Calculated properties

zinc-blende mercury selenide [F-43m, #216] by LDA -> atomic volume 28.0 Å³/atom; vs observed: volume = 28.15 Å³/atom (diffraction)
Janus SnSSe [P3m1, #156], under 4 GPa pressure by MACE-MPA-0+D3(BJ) (machine-learned potential) -> atomic volume 21.6 Å³/atom
beta-silicon nitride, under biaxial strain of -2.4% in the (10-10) plane by MACE-MPA-0 (machine-learned potential) -> atomic volume 10.3 Å³/atom; vs observed: unstrained Si3N4 (P63/m): volume = 10.42 Å³/atom (diffraction)
TiVO4 [Cmmm, #65], -1% strain applied along the [001] axis by PET-OMat-S (machine-learned potential) -> atomic volume 10.5 Å³/atom
3C-SiC [F-43m], -3% biaxial strain in the (111) plane by GFN1-xTB (tight binding) -> atomic volume 10.7 Å³/atom; vs observed: unstrained SiC (F-43m): volume = 10.35 Å³/atom (diffraction)
In4NP2As [R3m, #160] by PBEsol -> atomic volume 23.4 Å³/atom
Al3PAs2 [I-4m2, #119] by MACE-MPA-0 (machine-learned potential) -> atomic volume 22.4 Å³/atom
Li2MgMnPd4 [R-3m, #166], under biaxial strain of -1.2% in the (0001) plane by PBEsol -> atomic volume 13.7 Å³/atom
ordered BaZr0.5Ti0.5O3 [Pmm2, #25] by PET-MAD-S 1.6 (machine-learned potential) -> atomic volume 14.0 Å³/atom
Sc2Ni2SnS [R3m, #160], under biaxial strain of -1% in the (0001) plane by PBEsol -> atomic volume 16.6 Å³/atom
monoclinic tungsten diphosphide, under biaxial strain of +1% in the (100) plane by PBEsol -> atomic volume 14.6 Å³/atom; vs observed: unstrained WP2 (C2/m): volume = 14.60 Å³/atom (diffraction)
SrHfSb2Te2 [P4mm, #99] by PBE -> atomic volume 29.3 Å³/atom
Ti3Bi [P63/mmc, #194], under biaxial strain of -1% in the (0001) plane by PBE -> atomic volume 18.6 Å³/atom
La2PbS4 [I-42d, #122] by PBEsol -> atomic volume 23.3 Å³/atom
HfTi3O8 [P2], -1% uniaxial strain along [001] by PBEsol -> atomic volume 10.6 Å³/atom
Pt2HgTe3 [P-3m1, #164], under biaxial strain of -1% in the (0001) plane by MACE-MPA-0 (machine-learned potential) -> atomic volume 26.0 Å³/atom
V2Se5 [I4/mmm, #139] by PET-OMAD-S (machine-learned potential) -> atomic volume 33.2 Å³/atom
ordered Zr0.75Hf0.25O2 [P-4m2, #115], under biaxial strain of -1.5% in the (110) plane by PBEsol -> atomic volume 10.7 Å³/atom
K2NiF4-type Sr2MnO4 by SevenNet-0 (machine-learned potential) -> atomic volume 13.4 Å³/atom; vs observed: volume = 12.80 Å³/atom (diffraction)
ordered Si0.5Ge0.5O2 [Cmmm, #65] by PBE -> atomic volume 8.9 Å³/atom
Si3Ge2Sn [P3m1, #156], +0.75% strain applied along the [1-100] axis by PBEsol -> atomic volume 23.2 Å³/atom
manganese telluride (MnTe) [P63/mmc, #194] by MACE-MPA-0 (machine-learned potential) -> atomic volume 23.9 Å³/atom; vs observed: MnTe (Fm-3m): volume = 26.73 Å³/atom (diffraction)
Y2Se2HI [Pmm2, #25], under biaxial strain of +1.5% in the (010) plane by PET-MAD-S 1.6 (machine-learned potential) -> atomic volume 25.6 Å³/atom
KLaZr2O6 [Amm2] by MACE-MPA-0 (machine-learned potential) -> atomic volume 14.7 Å³/atom